Simulation summary

AlAg6Ni in P4/mmm, tetragonal / r2SCAN+rVV10 / volume per atom 16 Å³/atom
C3H9ISn in P2_1/m, monoclinic, at 4.5 GPa / r²SCAN (remark: doubtful: the cells may differ in a second way, such as a distortion that only some of them made, so their differences needn't come from the stated change) / calculated energy gap 3.5 eV
SnGe2SiO8 in Cmmm, orthorhombic / GGA-PBEsol / lowest optical-branch frequency at the BZ center (negative for an imaginary mode) 147.8 cm-1 / one-third of the trace of the high-frequency dielectric tensor 4.239 / polarization-averaged long-wavelength refractive index 2.059
AlZr3N in Cmcm, orthorhombic, +1.6% biaxial strain in the (010) plane / HSE / volume per atom 18 Å³/atom
C10H10Br2CdN6O2 in P-1 / r2SCAN+D3(BJ) (remark: doubtful) / effective mass of electrons 4.64 mₑ
Cu4Zn2SiGeS4Te4 in Amm2 / BLYP+D3(BJ) (remark: doubtful: it includes the strain energy of another functional's geometry) / formation energy from the elements -0.2 eV atom⁻¹
W3NbS3Se5 in P3m1, trigonal / GFN1-xTB (tight binding) / electronic DOS in a window of about ±0.4 eV centered on the Fermi energy 0.349 states/eV per atom
Ba3Nb2TiO9 in P-3m1 / PBEsol+DMFT / largest long-lived d-shell local moment in the paramagnetic state 0.188 μB / largest instantaneous d-electron local moment 1.457 μB / QP mass enhancement 1.243
strontium indium oxide in Ama2, orthorhombic, +1.5% biaxial strain in the (001) plane, other dimensions held / r2SCAN-L / effective mass of electrons 0.32 mₑ
zinc fluorogermanate in P-31c, trigonal / GGA-PBEsol / density 4.480 g/cm^3 / average nearest-neighbour interatomic distance 1.843 angstrom / unit cell dimension a 4.883 angstrom / lattice parameter c 9.049 angstrom / average of the 6 shortest interatomic distances from the Ge site 1.816 angstrom
Al5As4Bi in I-4, tetragonal / GFN1-xTB (tight binding) (remark: without LO-TO splitting) / highest optical phonon frequency at Γ 336 cm-1
GaMn2AgTe4 in I-42m, tetragonal / GGA-PBEsol (remark: not the ground state) / density 5.549 g/cm^3 / average nearest-neighbour interatomic distance 2.665 angstrom / unit cell dimension a 6.257 angstrom / lattice parameter c 12.20 angstrom / average of the 4 shortest interatomic distances from the Mn site 2.679 angstrom
IrPb2 in Fm-3m / MACE-MPA-0 (machine-learned potential) / bulk modulus K 85 GPa
SnSiO4 in P312, trigonal, P312 order with 12% unlike pairs / rSCAN (remark: doubtful: it includes the strain energy of another functional's geometry) / formation energy from the elements -2.2 eV atom⁻¹
Mo5NbTa2 in I4/mmm, tetragonal / PET-MAD-S 1.6 (machine-learned potential) / lowest optical-branch frequency at the BZ center (negative for an imaginary mode) 111.2 cm-1
Zn2Ni9Fe in P4/mmm, tetragonal / PET-OMat-S (machine-learned potential) / G_Hill 79.76 GPa / aggregate Young's modulus Y (VRH) 207.9 GPa / second-order elastic constant C11 237.7 GPa / second-order elastic constant C12 144.3 GPa / second-order elastic constant C13 147.6 GPa / second-order elastic constant C33 233.7 GPa
CuCd2GaTe4 in I-42m / HSE / calculated direct gap Eg,dir 1.345 eV / G_Hill 19.25 GPa / aggregate Young's modulus Y (VRH) 50.28 GPa / second-order elastic constant C11 56.47 GPa / second-order elastic constant C12 32.20 GPa / second-order elastic constant C13 36.90 GPa
BaCu2GaS4 in I-42m / GGA-PBEsol / electronic DOS in a window of about ±0.2 eV centered on the Fermi energy 0.450 states/eV per atom
AlRh2Np2 in P4/mbm, tetragonal / GGA-PBEsol / transverse wave speed cT in a polycrystalline solid 1.549 km/s / elastic Debye temperature θD 196.2 K
Mg2Hg2SSe3 in R3m, -0.75% uniaxial strain along [1-100] / PET-OMAD-S (machine-learned potential) / volume per atom 26 Å³/atom
Cs2AgBr7 in I4/mmm, on the lattice of Rb2AgBr7 / LAK / effective mass of electrons 0.23 mₑ
Cd3Fe4Ge in P4/mmm, tetragonal / r²SCAN (remark: doubtful: it relaxed to a cell whose proportions differ from the given one's by over 8%) / second-order elastic constant C44 14.30 GPa / largest local magnetic moment (spin contribution) 3.021 μB
Ruddlesden–Popper Sr3Ti2O7 in I4/mmm, -3% biaxial strain in the (110) plane / vdW-DF-cx / calculated energy gap 1.9 eV; vs observed: unstrained Sr3Ti2O7 (I4/mmm): optical gap 3.22 eV (taken as an indirect gap, at an unstated temperature, by photocurrent spectroscopy)
LuSiO in R-3m, rhombohedral, +2.25% shear strain between [11-20] and [1-100] / GGA-PBEsol / hole effective mass (harmonic mean over directions) 0.543 mₑ / E(ε) − E(0) 1.667 meV/atom / shearing stress (τ) 1.492 GPa